First-principles data

- C4 Cl3 Co1 O4 Si1 (R3, #146), at 3 GPa: rVV10 average volume per atom 16 Å^3/atom
- S8 Ti5 Zr1 (Cmmm, #65), -3% uniaxial strain along [001]: DFT-PBEsol average volume per atom 16 Å^3/atom
- Br3 Cs2 I2 In3 (C2/m, #12): DFT (LDA) average volume per atom 39 Å^3/atom
- silver chromium thiophosphate (P2/c, #13): r2SCAN+rVV10 (remark: not the ground state) average volume per atom 20 Å^3/atom [measured: volume 20.32 Å³/atom (diffraction)]
- Ag1 Cu1 Sn6 (R-3, #148): DFT-PBEsol average volume per atom 24 Å^3/atom
- Ti4Zr4CN (C2/m): DFT-PBEsol average volume per atom 16 Å^3/atom
- Ga1 Ge2 Ni9 (I4/mmm, #139), I4/mmm order with 56% unlike pairs: SevenNet-l3i5 (machine-learned potential) average volume per atom 11 Å^3/atom
- Sn5S2Se2Te (R3m), +0.8% biaxial strain in the (10-10) plane: GAM average volume per atom 33 Å^3/atom
- Lu2CrAlO6 (P4/mmm): hybrid DFT (HSE06) (remark: not the ground state) average volume per atom 10 Å^3/atom
- Ba3SrTaNbO9 (P3m1), +3% biaxial strain in the (0001) plane: DFT-PBEsol average volume per atom 16 Å^3/atom
- As1 Ga4 In3 P6 (R3m, #160), +1% biaxial strain in the (0001) plane: PET-OMAD-S (machine-learned potential) average volume per atom 23 Å^3/atom
- Pt1 Rh1 W6 (P4/mmm, #123), at 4.5 GPa: DFT (r2SCAN) average volume per atom 15 Å^3/atom